Calculated properties

Q: What does DFT (PBEsol) give for the Ti-Nb compound TiNb$_{11}$ (Immm) (at 4 GPa)?
A: The volume per atom is 17 A^3/atom.

Task: estimate the WC result for bcc indium metal.
Answer: volume per atom 26 A^3/atom
In the lab, In (I4/mmm) shows a volume of 25.49 Å³/atom (diffraction).

Q: What does PET-OMat-S (machine-learned potential) give for gadolinium gold germanide (GdAu$_2$Ge$_2$) (I4/mmm)?
A: The volume per atom is 21 A^3/atom.

Task: estimate the DFT (PBEsol) result for magnesium silver chloride (MgAgCl$_3$) (R-3).
Answer: volume per atom 22 A^3/atom

Q: What does DFT-LDA give for scandium rhenium platinum silicide (Sc$_2$RePt$_3$Si$_4$) (P-4m2)?
A: The volume per atom is 16 A^3/atom.

Q: What does DFT (PBEsol) give for ZnIrF6 (R-3)?
A: The volume per atom is 12 A^3/atom.

Q: What does DFT (PBEsol) give for the Mg-Fe-Pd-Pt compound MgFePdPt (Pmmm)?
A: The volume per atom is 14 A^3/atom.

Task: estimate the DFT (PBEsol) result for the Co-In compound CoIn$_2$ (Cmc2$_1$) (at 7.5 GPa).
Answer: volume per atom 18 A^3/atom
Measurements on CoIn2 (Fddd) at ambient pressure find a volume of 18.46 Å³/atom (diffraction).